First-principles data

## trigonal NaLiBe₂Sb₂ (space group No. 164)
HSE results
calculated bandgap: 1.37 eV

## NaCl-type ZnSe
TPSS results
volume per atom: 18.7 Å^3/atom
experimental value: ZnSe (F-43m): volume 22.76 Å³/atom (diffraction)

## cubic MgZrIrCo (space group No. 216), (110) plane strained biaxially by -1.5%
PBEsol+DMFT results
largest screened d-shell local moment in the paramagnetic phase: 0.216 μB
maximum equal-time d-shell moment: 1.426 μB
quasi-particle mass in units of the bare band mass: 1.432

## TlSbBr6 (space group C2/m)
LDA results
calculated smallest valence-to-conduction band gap at the same k-point: 0.681 eV